KB3O5 (P1), spin-paired calculation by r2SCAN+rVV10 -> shear modulus 29.9 GPa, Young's modulus 79.6 GPa
UBC (Cmcm) by r2SCAN meta-GGA -> largest atomic moment 1.00 μB, size of the spin polarisation at Fermi level 0.0 %
Cs3TlF6 (R-3) by G0W0 with spin-orbit coupling -> calculated band gap 7.22 eV
Na4P2S6 (C2/m) by r2SCANh -> volume 22.7 Å³ per atom
CrCO3 (C2/m), double counting: following, kelvin: 600 by PBEsol+DMFT at 600 K -> magnetic ions' share of the states at the poorer edge of the gap by DMFT, taken as 0 if there is no gap or a wide band sets it 69 %, mean lasting moment of the Cr atoms by DMFT 3.9 μB
TiVMo2C4 (P-3m1) by r2SCAN meta-GGA -> volume 9.8 Å³ per atom
Ba4Mn2Fe2O9 (C2) by r2SCAN meta-GGA -> largest atomic moment 3.18 μB, magnetisation 0.00 T, lead of parallel spins over the best other order -23 meV per magnetic atom
ScFeGa4Al (P4/mmm) by r2SCAN meta-GGA -> formation energy -0.35 eV per atom
CsPbBr2Cl (Pnma) by HSE06 hybrid DFT -> calculated band gap 2.77 eV [measured: CsPbBr2Cl (phase not stated): band gap = 2.57 eV (polycrystal)]
Eu3BO6 (Cmc21) by DFT (PBEsol) -> PBEsol gap of the bands other than f, at the valence in the Hubbard-I limit 3.9 eV
ordered Rb0.5Na0.5BeF3 (P-1) by r2SCAN meta-GGA -> calculated least direct gap 7.73 eV
FeSbO4 (I41md) by a study of an altermagnet's splitting in HSE06 (with r2SCAN+rVV10's k-mesh correction) (remark: from a coarse k-mesh) -> mean altermagnetic splitting in HSE06 0.174 eV
ordered Ba0.5Ca0.5Cl2 (C2/c) by PBEsol, fully quasi-harmonic -> mean linear thermal expansion at 300 K in the full quasi-harmonic approximation by PBEsol 22.4 10⁻⁶/K
Cs2Ag2GeS4 (Fddd) by HSE06 hybrid DFT -> calculated band gap 3.43 eV
Er3Mg2 (I4/mmm), no spin by DFT (PBE) -> volume 27.6 Å³ per atom
Be3Ti3N5 (R3m) by r2SCAN meta-GGA -> volume 8.3 Å³ per atom
LiCr2F6 (Pc), transition: Curie by r2SCAN fit to orders -> Curie-Weiss temperature by the fit to orders 165 K, magnon bandwidth by the fit to orders 53 meV, spin-wave stiffness by the fit to orders 31 meV Å²
Ag3SbS3 (P63) by r2SCAN+rVV10 -> calculated band gap 1.74 eV [measured: Ag3SbS3 (R3c): band gap = 1.9 eV (approximate)]
KCoO2 (Pna21) by r2SCAN+U -> volume 15.3 Å³ per atom [measured: KCoO2 (P4/nmm): volume = 14.36 Å³/atom (diffraction)]
K3NCl6 (C2/m) by DD-r2SCANH -> calculated band gap 5.46 eV
NaAgFe2O4 (P63/mmc) by r2SCAN+U -> density 5.51 g/cm³, energy above competing phases -1 meV/atom
Sc3Ti2Si3 (P63/mcm) by DFT (PBE) -> calculated band gap 0.00 eV
PbS (R3) by r2SCAN+rVV10 -> density 6.79 g/cm³, energy above competing phases 169 meV/atom, cohesive energy 3.59 eV/atom [measured: PbS (Fm-3m): density = 7.5 g/cm³ (300 K), cohesive energy = 574.2 kJ/mol (298 K)]
RbAuHfTe3 (P-1) by HSE06 hybrid DFT -> calculated least direct gap 0.85 eV
Y3IrPd2Tl3 (P-62m) by r2SCAN meta-GGA -> calculated band gap 0.00 eV
BaIr6P2 (P4/mmm) by r2SCAN meta-GGA -> calculated band gap 0.00 eV
AgV3Se6 (P-31m), spin-paired calculation by r2SCAN+rVV10 -> density 5.98 g/cm³, cohesive energy 4.08 eV/atom, states at Fermi level 0.745 per eV per atom
ThNi8BeSi4 (I4/mcm) by DFT (PBEsol) -> formation energy -0.71 eV per atom
Ca3BiI3 (Pm-3m) by DFT (PBE) -> formation energy -1.37 eV per atom
Li3NbO4 (P3121) by r2SCAN meta-GGA -> calculated least direct gap 4.01 eV
Tl2LaBr5 (Pnma) by rev-vdW-DF2 -> energy to give off solid Br 1.82 eV per Br atom
Al3B2P4O16(PO4) (C2) by r2SCAN meta-GGA -> formation energy -2.69 eV per atom